Calculated properties

| crystal | space group | system | functional | remark | result | measured |
|---|---|---|---|---|---|---|
| Co7Zn5BC2 | Pmma | - | DFT (PBE) | - | largest local magnetic moment (spin contribution) 0.330 μ_B | - |
| Mn2GeMoO7 | Cm | - | r²SCANh | - | largest local magnetic moment (spin contribution) 4.486 μ_B | - |
| NaGdO2 | I41/amd | +3% biaxial strain in the (001) plane | DFT (PBEsol) | - | largest local magnetic moment (spin contribution) 6.896 μ_B | - |
| Lu2MnGeTe5 | P3m1, trigonal | - | DFT (PBEsol) | - | largest local magnetic moment (spin contribution) 4.505 μ_B | - |
| pseudobrookite Fe2TiO5 | - | - | DFT (r2SCAN) | - | largest local magnetic moment (spin contribution) 4.110 μ_B | - |
| Na2Co2Nb4O13 | C2/m, monoclinic | - | PBE+U | - | largest local magnetic moment (spin contribution) 2.720 μ_B | - |
| Fe4AuC2P | I4/mcm, tetragonal | - | DFT (PBE) | - | largest local magnetic moment (spin contribution) 2.170 μ_B | - |
| Mn4Se3Te | Pmm2, orthorhombic | -2.4% uniaxial deformation along [100] | DFT (r2SCAN) | - | largest local magnetic moment (spin contribution) 4.277 μ_B | - |
| K2LaV2O7 | P2_1/m, monoclinic | - | DFT (r2SCAN) | - | largest local magnetic moment (spin contribution) 0.890 μ_B | - |
| AgCrSe2 | R-3m, rhombohedral | - | DFT (PBE) | - | largest local magnetic moment (spin contribution) 2.839 μ_B | AgCrSe2 (R3m): ordered moment 2.53 μB (for Cr, at 1.5 K, by neutron diffraction, on a powder) |
| CrN | I4/mmm, tetragonal | shear strain of +3.6% between the [100] and [001] directions | DFT (PBEsol) | - | largest local magnetic moment (spin contribution) 1.867 μ_B; strain energy E_s 2.959 meV/atom; shearing stress 3.106 GPa | unstrained CrN (orthorhombic antiferromagnetic, Pnma): ordered moment 2.36 μB (for Cr, neutron diffraction) |
| LiFeS2O8 | C2/m | at 4 GPa | PBE+U | - | largest local magnetic moment (spin contribution) 4.252 μ_B | LiFeS2O8 (P21/c) at ambient pressure: ordered moment 4.33 μB (for Fe, 1.85 K, neutron powder diffraction) |
| CaMnBi2 | I-4m2, tetragonal | +4.5% axial strain along [100] at fixed cross-section | DFT (PBE) | - | largest local magnetic moment (spin contribution) 4.041 μ_B | unstrained CaMnBi2 (P4/nmm): ordered moment 3.73 μB (for Mn, 10 K, neutron powder diffraction) |
| V4CN3 | Cmmm, orthorhombic | lattice parameters set to Nb4CN3 values | DFT (PBE) | doubtful | largest local magnetic moment (spin contribution) 0.306 μ_B | - |
| MnGeO3 | R3, rhombohedral | lattice parameters set to MnSnO3 values | DFT (PBE) | - | largest local magnetic moment (spin contribution) 4.718 μ_B | unstrained MnGeO3 (orthopyroxene (enstatite type), Pbca): ordered moment 4.27 μB (for Mn, 1.1 K, second Mn sublattice, neutron diffraction) |
| MnCoF2Cl2 | Cmmm, orthorhombic | - | DFT (PBEsol) | - | largest local magnetic moment (spin contribution) 4.296 μ_B | - |
| CuMnNiF6 | P42nm | - | PBE+U | - | largest local magnetic moment (spin contribution) 4.600 μ_B | - |
| Sr2MnPtO6 | P4/mmm, tetragonal | - | LAK | doubtful | largest local magnetic moment (spin contribution) 3.109 μ_B | - |
| Sr2CuTeO6 | I4/m | +2.4% biaxial strain in the (001) plane | PBE+D3 | - | largest local magnetic moment (spin contribution) 0.758 μ_B | unstrained Sr2CuTeO6 (I4/m): ordered moment 0.69 μB (for Cu, at 1.5 K, by neutron diffraction) |
| Co2RhO4 | Cm | - | PBE+U | - | largest local magnetic moment (spin contribution) 2.580 μ_B | - |
| Cs3Mn2NiO6 | P1, triclinic | - | DFT (r2SCAN) | - | largest local magnetic moment (spin contribution) 3.650 μ_B | - |
| Li4VO4 | Cmcm | - | DFT (r2SCAN) | - | largest local magnetic moment (spin contribution) 0.930 μ_B | - |
| RbFeB3O6 | P-1, triclinic | - | PBE+U | - | largest local magnetic moment (spin contribution) 3.740 μ_B | - |
| TaRuO4 | P2_1/c, monoclinic | +3.6% axial strain along [001] at fixed cross-section | DFT (PBEsol) | - | largest local magnetic moment (spin contribution) 0.631 μ_B; σ (uniaxial, tension positive) 14.38 GPa | - |
| Na3V3RhO8 | C2/m, monoclinic | - | PBE+U | - | largest local magnetic moment (spin contribution) 1.840 μ_B | - |
| MnSe | R-3m | +2% biaxial strain in the (0001) plane | DFT (PBE) | - | largest local magnetic moment (spin contribution) 4.080 μ_B; strain energy E_s 4.881 meV/atom; average in-plane stress (tensile positive) 2.216 GPa | - |
| Ni3TeO6 | R3, rhombohedral | - | DFT (PBE) | - | largest local magnetic moment (spin contribution) 1.511 μ_B | ordered moment 2.03 μB (for Ni, neutron powder diffraction) |
| Mn2Sb | P4/nmm, tetragonal | (100)-layered antiferromagnetic order | DFT (PBEsol) | doubtful: a label or description may not fit the structure that was computed | largest local magnetic moment (spin contribution) 2.111 μ_B; ΔE vs. FM start -86.16 meV per Mn atom | Mn2Sb (Cu2Sb type, P4/nmm): ordered moment 3.87 μB (for Mn, site M(II)) |
| Ba3FeNb2O9 | C2/m, monoclinic | - | DFT (r2SCAN) | - | largest local magnetic moment (spin contribution) 3.700 μ_B | - |
| CaLaV3O7 | P2_1, monoclinic | - | PBE+U | - | largest local magnetic moment (spin contribution) 1.910 μ_B | - |
| CrNbF6 | I4/mmm | - | DFT (PBE) | - | largest local magnetic moment (spin contribution) 3.628 μ_B | - |
| LiFePO4 | Pnma | - | HSE03 | not the ground state | largest local magnetic moment (spin contribution) 3.709 μ_B | ordered moment 3.93 μB (olivine, single crystal, for Fe, 10 K, single-crystal neutron diffraction) |